First-principles data

- B6P [R-3m], on the r2SCAN structure: LC-ωPBE theoretical minimum direct band gap 8.44 eV
- D88 pentatitanium trisilicide: OFR2 effective isotropic shear modulus μ 100 GPa, tensile modulus (isotropic) 246 GPa, isotropic Poisson's ratio 0.225, elastic constant C11 300 GPa, elastic constant C12 119 GPa, elastic constant C13 56.2 GPa; vs measured: shear modulus = 96 GPa (single crystal, Hill average of elastic constants measured by resonance), Young's modulus = 234 GPa (single crystal, Hill average of elastic constants measured by resonance), Poisson's ratio = 0.22 (hexagonal D88 (Mn5Si3 type), single crystal, derived from measured single-crystal elastic constants), C11 = 285 GPa (hexagonal Ti5Si3, 298 K), C12 = 106 GPa (single crystal, rectangular parallelepiped resonance), C13 = 53.4 GPa (single crystal, rectangular parallelepiped resonance)
- spinel mercury thiochromite: RPBE unit cell dimension a 10.453 Å; vs measured: a = 10.206 Å (spinel)
- TlAsSe2 [P21/c]: B3LYP (remark: it relaxed far from the starting structure) theoretical minimum direct band gap 2.39 eV